Crystal  Space group  System  Method  Remark  Result  observed
ordered NbCo₂Al₀.₅Ga₀.₅  P4/mmm  SL with (m, n) = (1, 1)  SCAN  -  net magnetic moment 0.50 μB per atom  -
cubic perovskite SrNbO₃  Pm3̄m  -  LDA  -  density of states within about 0.4 eV of the Fermi level 0.242 states/eV per atom  -
Rh₁₀SnPb  Cmmm  SL with (m, n) = (2, 2)  r²SCAN  -  density 12.56 g/cm³; mean distance to the nearest neighbour 2.691 Å; lattice constant a 3.895 Å; lattice constant b 11.75 Å; lattice constant c 15.65 Å; mean distance from Sn to its 12 nearest neighbours 2.777 Å  -
YbNiPtAs2  Cmme  1 + 1 superlattice  HSEsol  -  theoretical band gap 0.00 eV  -
MoCoIr₂  P4/mmm  -  PBEsol  -  bulk modulus 339 GPa  -
Cr6SnGe  P-3m1  2 + 2 superlattice  PET-OMat-S (machine-learned potential)  -  formation energy 0.18 eV per atom  -
CoCuAuNi₂  P4mm  SL with (m, n) = (1, 1)  r²SCAN  -  density of states within about 0.4 eV of the Fermi level 0.948 states/eV per atom; spin polarisation near the Fermi level -61.45 %; largest spin moment on one atom 2.075 μB  -
La₄Zn₂Al  R3̄m  -  HSE06  -  formation energy -0.25 eV per atom  -
Au₂In₃  P3̄m1  -  PET-MAD-S 1.6 (machine-learned potential)  -  elastic constant C11 72.58 GPa; elastic constant C12 46.98 GPa; elastic constant C13 47.81 GPa; elastic constant C33 66.54 GPa; elastic constant C44 0.80 GPa; highest zone-centre vibration of the computed cell 125.2 cm⁻¹  -
Mo₂RuPtSi₂  P2₁/c  SL with (m, n) = (2, 2)  r²SCAN  -  mean distance from Ru to its 4 nearest neighbours 2.384 Å; mean distance from Pt to its 4 nearest neighbours 2.421 Å  -
Ti₂ZnN  R3̄m  -  MS0  doubtful: it includes the strain energy of another functional's geometry  formation energy -1.08 eV per atom  -
Co₂C  Pnnm  -  PET-OMat-S (machine-learned potential)  -  volume 9.1 Å³ per atom  volume 9.38 Å³/atom (diffraction)
HfZr3Ti3In  P3m1  2 + 2 superlattice  r²SCAN  -  density 7.132 g/cm³; mean distance to the nearest neighbour 2.990 Å; lattice constant a 6.200 Å; lattice constant c 9.940 Å; mean distance from Zr to its 12 nearest neighbours 3.118 Å; mean distance from Ti to its 12 nearest neighbours 3.045 Å  -
Cd₂OTe  I4̄2d  -  PBEsol  -  density of states within about 0.4 eV of the Fermi level 0.202 states/eV per atom  -
B1 InAs  -  -  OFR2  -  density of states within about 0.4 eV of the Fermi level 0.513 states/eV per atom  -
TiAg  Pmma  -  HISS  doubtful  volume 17.6 Å³ per atom  TiAg (P4/mmm): volume 17.17 Å³/atom (diffraction)
TiGeO₄  P4̄2₁m  SL with (m, n) = (2, 2)  r²SCAN  -  volume 9.9 Å³ per atom  -
TlCuO2  P63/mmc  -  MACE-MPA-0 (machine-learned potential)  -  volume 16.0 Å³ per atom  -
SrMgPd₂Si₂  P3̄m1  -  HLE17  -  density of states within about 0.4 eV of the Fermi level 0.410 states/eV per atom  -
Sr₂Pt₆BC  P4mm  SL with (m, n) = (1, 1)  HSE06  -  volume 16.3 Å³ per atom  -
NbPtSe₃Te  P3m1  -  HISS  -  theoretical band gap 0.00 eV  -
ordered AmOBr₀.₅Cl₀.₅  P4mm  SL with (m, n) = (1, 1)  PBEsol  -  net magnetic moment 2.00 μB per atom  -
ordered Cs₀.₅Rb₀.₅MgSb  P4mm  -  r2SCAN+rVV10  -  volume 34.9 Å³ per atom  -
ordered NaSr₀.₅Ca₀.₅Sb  P4̄m2  SL with (m, n) = (1, 1)  HSE06  doubtful  mean electron effective mass 0.56 electron masses  -
Sr₂MgZnN  P4/mmm  -  PBEsol  -  density of states within about 0.4 eV of the Fermi level 0.665 states/eV per atom; highest zone-centre vibration of the computed cell 552.7 cm⁻¹  -
AgCdInS₃  Cm  -  LDA  doubtful: the gap is so narrow that the bands may be crossed or inverted  theoretical band gap 0.14 eV  -
ordered TlKSe₀.₅S₀.₅  Pmc2₁  SL with (m, n) = (1, 1)  LDA  -  mean electron effective mass 0.57 electron masses  -
TiSnS₄  C2/m  -  LDA  doubtful: it includes the strain energy of another functional's geometry  formation energy -0.98 eV per atom  -
BeHgSiGeAs4  P2  2 + 2 superlattice  HSE06  -  theoretical band gap 1.12 eV  -
ordered Hf₀.₅Ti₀.₅Nb₂  C2/m  SL with (m, n) = (2, 2)  PBEsol  -  volume 17.9 Å³ per atom  -
SrCaGe2O6  Pmma  2 + 2 superlattice  AM05  -  hole mass (harmonic mean over directions) 0.912 m_e  -
MgNbFeCo  P4/mmm  SL with (m, n) = (2, 2)  MACE-MPA-0 (machine-learned potential)  -  formation energy -0.01 eV per atom  -